Simulation summary

| Formula | Symmetry | Case | Method | Remark | Result | expt. |
|---|---|---|---|---|---|---|
| Zr2CSe | R-3m | Hf substituting for Zr, 1 in 14 | AM05 | doubtful | electronic DOS in a window of about ±0.4 eV centered on the Fermi energy 0.309 states/eV per atom | - |
| MnFeNi | No. 156 | - | PBEsol | - | mean atomic volume 10 Å3/atom | - |
| Bi$_{2}$Sb$_{4}$Se$_{3}$Te$_{6}$ | No. 12 | 2D sheet, 1L | r2SCAN | - | electron band mass 0.12 m₀ | - |
| LiSrB$_{3}$S$_{6}$ | No. 9 | - | PBE | - | mean separation ⟨d⟩ between strontium and its 10 closest neighbors 3.259 Å | - |
| Hf$_{2}$TiCN$_{2}$(010) surface | No. 44 | d$_{slab}$ = 9.0 Å | PBE+rVV10L | - | computed band gap 0.0 eV | - |
| ordered Mg$_{0.6}$Zn$_{0.4}$O | No. 166 | neutral vacancy on the zinc sublattice (V$_{\mathrm{Zn}}$), 40-atom host supercell | r2SCAN | - | cell spin magnetic moment 2 μB; highest spin moment of any atom 0.214 μB | - |
| CrB-type HfNi(010) surface | - | d$_{slab}$ = 19.4 Å | PET-OMAD-S (machine-learned potential) | - | surface energy σ 1.6 J m⁻² | - |
| Sr3AlN3 | P63/m | - | PBE | - | polycrystalline shear modulus in the Voigt-Reuss-Hill approximation 33.66 GPa; VRH-averaged elastic modulus E 84.11 GPa; C11 89.27 GPa; C12 21.70 GPa; C13 44.35 GPa; C33 120.3 GPa | - |
| Ba$_{2}$TiVO$_{6}$ | No. 123 | - | PET-OMat-S (machine-learned potential) | - | maximum phonon frequency at Γ (simulation cell) 617.7 1/cm | - |
| TiMo$_{3}$C$_{2}$N$_{2}$ | No. 156 | - | LDA | doubtful: it includes the strain energy of another functional's geometry | ΔH$_{f}$ -0.7 eV per atom | - |
| diamond cubic Si | Fd-3m | neutral Si vacancy, 32-atom cell | vdW-DF-C09 | doubtful: the moment doesn't fit the electron count, so bands are partly filled on this k-mesh | cell spin magnetic moment 0.659 μB; highest spin moment of any atom 0.093 μB | - |
| GeBiSbTe4 | - | neutral Te vacancy (V_Te) (next to 3 Bi) in a sheet, 28-atom supercell, referenced to the pure elements | optB88-vdW | doubtful: it includes the strain energy of another functional's geometry | formation energy E$_{f}$ 1.3 eV | - |
| CdI2-type hafnium diselenide | - | 2D sheet, layer count 3 | PBE0@PBE | - | computed band gap 1.8 eV | bulk HfSe2 (P-3m1): band gap 1.1 eV |
| monoclinic zinc tungstate(001) surface | - | d$_{slab}$ = 7.5 Å | PW91 | doubtful: it includes the strain energy of another functional's geometry | surface energy σ 1.1 J m⁻² | - |
| TiCd | P4/nmm | (100) surface, 7.2 Å film | PBEsol | - | average nearest-neighbour interatomic distance 2.748 Å; height difference between the highest and lowest nuclei in the film 5.884 Å; shortest nearest-neighbor distance 2.601 Å | - |
| willemite-II Si3N4 | I-43d | neutral Si vacancy, 28-atom cell | PBE | - | cell spin magnetic moment 4 μB | - |
| ordered W$_{0.5}$Mo$_{0.5}$Te$_{2}$ | No. 51 | 2D sheet, layer count 3 | rev-vdW-DF2 | - | ionisation energy 4.9 eV | - |
| GaAlO$_{3}$ | No. 155 | - | PBEsol | - | maximum phonon frequency at Γ (simulation cell) 699.7 1/cm | - |
| rock-salt calcium oxide | - | - | PBEsol+D3(BJ) | - | computed band gap 3.6 eV | band gap 6.9 eV (rocksalt) |
| Ba$_{3}$SrZr$_{2}$Sn$_{2}$O$_{12}$ | No. 107 | - | PBEsol | - | ΔH$_{f}$ -2.8 eV per atom | - |
| ordered Hf$_{0.75}$Ti$_{0.25}$S$_{2}$ | No. 10 | neutral vacancy on the sulfur sublattice (V$_{\mathrm{S}}$) (site 1 of 4), 24-atom simulation cell, with respect to the elemental phases | LDA | doubtful: it includes the strain energy of another functional's geometry | formation energy E$_{f}$ 4.0 eV | - |
| BiSbS$_{3}$ | No. 12 | 2D sheet, 1L | PBE+D3(BJ) | - | ionisation energy 6.2 eV | - |
| Si$_{2}$CN$_{4}$(100) surface | No. 41 | d$_{slab}$ = 5.5 Å | PBEsol | - | ionisation energy 6.5 eV | - |
| cubic magnesium stannide(111) surface | - | d$_{slab}$ = 15.6 Å | PBEsol | - | average nearest-neighbour interatomic distance 2.877 Å; height difference between the highest and lowest nuclei in the film 13.08 Å; shortest nearest-neighbor distance 2.818 Å | - |